Janus PtSSe / DFT-PBEsol (remark: doubtful: it includes the strain energy of another functional's geometry) / ΔEf: -0.4 eV per atom
B1 PbSe(110) surface, slab thickness = 8.8 Å / rVV10 / ionization energy: 4.8 eV
MgCdZnS3 (C222_1) / DFT (LDA) / electron effective mass m*: 0.17 m_0
ordered Sn0.5Si0.5O2 (P2) / DFT-r2SCAN (remark: doubtful: it relaxed to a cell whose proportions differ from the given one's by over 8%) / atomic volume: 14 Å³ per atom
LaGa2 (P6/mmm), (11-20) surface, 10.7 Å film / PET-OMAD-S (machine-learned potential) / surface energy σ: 0.9 J/m^2
TiIrO4(010) surface (Cmmm), slab thickness = 12.9 Å / DFT-PBEsol / average DOS within approximately ±0.2 eV of the Fermi level: 0.476 states/eV per atom
Pb2F2ClBr (P4mm), neutral oxygen interstitial, 24 atoms per supercell, pure elements as reference / DFT-PBEsol / defect formation enthalpy ΔHf: 1.0 eV
ordered Sn0.5Ge1.5SiN4 (Pm), aluminum at the germanium position (site 2 of 3), 1 out of 6 / DFT-r2SCAN / lattice parameter a: 8.037 Å / lattice constant b: 3.075 Å / unit-cell parameter c: 8.081 Å / average distance from the dopant site to its 4 nearest neighbors: 1.822 Å / change in average atomic volume: 0.598 %
WMoN (P2/m), (110) surface, 9.9 Å film / DFT-PBE / surface energy σ: 2.3 J/m^2
BN (P-6m2), two-dimensional (2D) nanosheet, layer count 5 / PW91 / theoretical minimum vertical band gap: 4.453 eV [measured: BN (hexagonal (layered), P63/mmc): smallest direct gap = 6.42 eV (film, 300 K, photocurrent excitation spectroscopy)]
InAl3C3 (P-6m2), neutral Al-on-In antisite, 28-atom cell, from the pure elements / LAK (remark: doubtful: it includes the strain energy of another functional's geometry) / defect formation enthalpy ΔHf: -0.7 eV
rock-salt SnTe(110) surface, slab thickness = 4.5 Å / DFT-PBE / electron affinity: 3.8 eV [measured: SnTe (Fm-3m): electron affinity = 4.2 eV (8e+20 carriers per cm³, from Al-Al2O3-SnTe junction, tunnelling)]
ordered Cd0.8Zn0.2Te (R3m) / DFT-PBEsol / lowest q = 0 optical phonon frequency ν_opt (minus sign if imaginary): 20.54 cm⁻¹
Ca3H2I4(100) surface (I4/mmm), slab thickness = 4.5 Å / DFT-r2SCAN / electron affinity: 3.3 eV
In2GaP3(100) surface (Imm2), slab thickness = 4.0 Å / PW91 (remark: doubtful: it includes the strain energy of another functional's geometry) / surface energy σ: 0.5 J/m^2
Sr2Y2CP2 (P-6m2) / DFT (LDA) / average DOS within approximately ±0.4 eV of the Fermi level: 0.299 states/eV per atom
8H-SiC (P63mc) / DFT-PBE / theoretical widest gap in the density of states around EF: 1.771 eV / theoretical ε(lowest unoccupied) − ε(highest occupied): 1.771 eV [measured: band gap = 2.86 eV (8H, indirect, exciton gap)]
YAl2 (Fd-3m), neutral yttrium-site vacancy, 48-atom supercell / DFT-r2SCAN (remark: doubtful: the average over energy may be far from the value at the Fermi level itself, and can even change the other way) / average DOS within approximately ±0.4 eV of the Fermi level: 0.468 states/eV per atom
PtAs2 (P-3m1) / PBE+D3(BJ) / lattice parameter a: 3.573 Å / unit-cell parameter c: 4.886 Å
CaCo2As2 (I4/mmm), neutral cobalt-site vacancy, 25 atoms per supercell, pure elements as reference / DFT-r2SCAN (remark: doubtful: it includes the strain energy of another functional's geometry) / defect formation enthalpy ΔHf: 0.3 eV
NiCuSe2S2(110) surface (P2/m), slab thickness = 5.8 Å / DFT (LDA) (remark: doubtful: it includes the strain energy of another functional's geometry) / surface energy σ: 0.4 J/m^2
W2MoSi6 (C222), (001) surface, 6.6 Å film / DFT-HSE06 / E_vac − EF: 4.4 eV
Au2O3 (Fdd2), (010) surface, 13.0 Å film / DFT-PBE / ionization energy: 6.6 eV
ordered Ga0.75Al0.125In0.125N (Cm) / DFT-r2SCAN / electron effective mass m*: 0.18 m_0